{"formula": "Cs2NaMoBr6", "sg": "Fm-3m", "xc": "r2SCAN+U+rVV10 with independent particles and r2SCAN+U+rVV10's gap, where absorption reaches 1 per μm", "remark": "0.63 eV above the gap", "E(α = 1 μm⁻¹) [eV]": 3.58}
{"formula": "AgMg2AlTe4", "sg": "I-42m", "xc": "r2SCAN's bands fitted to HSE06's (with spin-orbit coupling)", "band-gap energy of the bands employed, from HSE06 with spin-orbit coupling (SOC) [eV]": 2.47}
{"formula": "GaAl2N3", "sg": "Cmc21", "case": "temperature: 300", "xc": "r2SCAN meta-GGA", "c-axis κ_lat at 300 K from first-principles Boltzmann transport (r²SCAN) [W/m·K]": 116.68}
{"formula": "hexagonal La2O2S", "case": "temperature: 300", "xc": "DFT (PBEsol)", "phonon contribution to the thermal conductivity along c at 300 K (Peierls–Boltzmann equation, GGA-PBEsol) [W/m·K]": 8.74, "experiment": "thermal conductivity = 0.05 W/(cm K) (hexagonal, single crystal)"}
{"formula": "orthorhombic LaInO3", "xc": "perturbation theory (r2SCAN)", "high-frequency dielectric constant used as input to AMSET": 4.5}
{"formula": "ZrSeS", "sg": "P3m1", "xc": "r2SCAN+rVV10", "κ_lat along the a axis at 300 K from the phonon Boltzmann equation in r2SCAN [W/m·K]": 12.62, "κL along b at 300 K (r2SCAN, phonon BTE) [W/m·K]": 12.62, "c-axis κ_lat at 300 K from first-principles Boltzmann transport (r²SCAN) [W/m·K]": 3.13, "Λ at κ_cum/κL = 0.5 (r2SCAN phonon BTE, 300 K) [nm]": 66.6, "κL (avg., isotopically pure, 300 K, r2SCAN-BTE) [W/m·K]": 9.65, "four-phonon scattering rate of heat-carrying phonons normalized to their total rate at 300 K (Boltzmann equation, r2SCAN functional) [%]": 7.0}
{"formula": "Ba2TiOF6", "sg": "Cc", "xc": "r2SCAN+U+rVV10", "magnitude of the exchange splitting of the valence band edge [eV]": 0.00, "energy separation to the next band at the valence band maximum [eV]": 0.06}
{"formula": "Sc2Ni3Be", "sg": "P63/mmc", "xc": "isotropic Eliashberg theory in r2SCAN", "superconducting Tc within the isotropic approximation to Eliashberg theory [K]": 0.0}
{"formula": "Sc5Cu2In4", "sg": "Pbam", "xc": "r2SCAN meta-GGA", "modulus of rigidity (G) [GPa]": 44, "elastic modulus [GPa]": 111}
{"formula": "TmIr3B2", "sg": "P6/mmm", "xc": "r2SCAN meta-GGA", "remark": "4f moments left out", "net magnetization [μB/atom]": 0.00}
{"formula": "chalcopyrite MgSiP2", "xc": "a photodiode's simulation (drift-diffusion, with HSE06's gap and AMSET on r2SCAN's bands)", "photodiode cut-off frequency [GHz]": 20.92, "product of 3 dB bandwidth and QE [GHz]": 20.92, "saturation photocurrent density [A/cm²]": 1702.7, "quantum efficiency η at λ = 213 nm [%]": 100}
{"formula": "ZnGa2GeN4", "sg": "I-42m", "xc": "HSE06 hybrid DFT", "calculated band-gap energy [eV]": 3.04, "experiment": "ZnGa2GeN4 (alloy, P63mc): band gap = 3.02 eV"}
{"formula": "Ca2FeMoO6", "sg": "P21/c", "xc": "HSE06 hybrid DFT", "calculated band-gap energy [eV]": 0.00}
{"formula": "ordered InAs0.25P0.75", "sg": "I-42m", "xc": "r2SCAN meta-GGA", "heat of formation [eV atom⁻¹]": -0.38}
{"formula": "Ca3Ga2O6", "sg": "I4/mmm", "xc": "derived from HSE06, and from the Bethe-Salpeter equation (on r2SCAN's bands, from G0W0's gap), with any spin-orbit correction", "excitation energy of the lowest optically active exciton, including any spin-orbit correction [eV]": 4.42}
{"formula": "ordered Mg0.75Hg0.25S", "sg": "Pmn21", "case": "temperature: 300", "xc": "HSE06 hybrid DFT", "c-axis lattice thermal conductivity at 300 K from the Boltzmann transport equation with HSE06 [W/m·K]": 4.98}
{"formula": "Hf2TiO6", "sg": "Pbcn", "case": "temperature: 300, grain: 20", "xc": "Boltzmann equation in r2SCAN", "mean κ_lat at T = 300 K obtained by solving the phonon Boltzmann equation with r2SCAN force constants [W/m·K]": 3.85, "lowest principal lattice thermal conductivity at 300 K from the phonon Boltzmann equation with r2SCAN force constants [W/m·K]": 2.63, "max-to-min anisotropy ratio of the phonon thermal conductivity at 300 K from r²SCAN BTE calculations": 1.71, "average relative linewidth ⟨Γ/ω⟩ at 300 K from the r2SCAN phonon Boltzmann equation [%]": 2.15, "relative coherence contribution to the lattice thermal conductivity at 300 K (BTE, r2SCAN) [%]": 15.79, "r²SCAN κl,avg at T = 300 K and grain size d = 20 nm [W/m·K]": 2.18}
{"formula": "CsLaTe2", "sg": "R-3m", "xc": "r2SCAN+rVV10", "heat of formation [eV atom⁻¹]": -1.76}
{"formula": "Hf3TiSn4O12", "sg": "Pm", "xc": "r2SCANh", "heat of formation [eV atom⁻¹]": -2.64}
{"formula": "Pb4Zr3TiO12", "sg": "Pm", "xc": "r2SCANh", "optical permittivity ε_opt": 5.32, "lowest Γ-point optical vibrational wavenumber [1/cm]": 30, "ω_max(Γ) with LO–TO splitting [1/cm]": 785}
{"formula": "KLi2As", "sg": "Pmmn", "xc": "r2SCAN meta-GGA", "volumetric mass density [g cm⁻³]": 2.28, "energy relative to the most stable decomposition products [meV atom⁻¹]": -11, "cohesion energy [eV atom⁻¹]": 2.44}
{"formula": "MgVO2", "sg": "R-3m", "xc": "Boltzmann equation in r2SCAN+U", "wave-like tunneling fraction of the lattice thermal conductivity at 300 K from the Boltzmann transport equation with r2SCAN+U [%]": 0.53, "mean relative phonon linewidth at 300 K (BTE, r2SCAN+U) [%]": 0.62}
{"formula": "β-Ag3VO4", "xc": "DD-r2SCANH with spin-orbit coupling", "DD-r²SCANH direct–fundamental gap difference Eg,dir − Eg [eV]": 0.33}
{"formula": "Nb5Ge3C", "sg": "P63/mcm", "case": "(10-10) surface", "xc": "r2SCAN meta-GGA", "γ_surf [J/m2]": 2.11}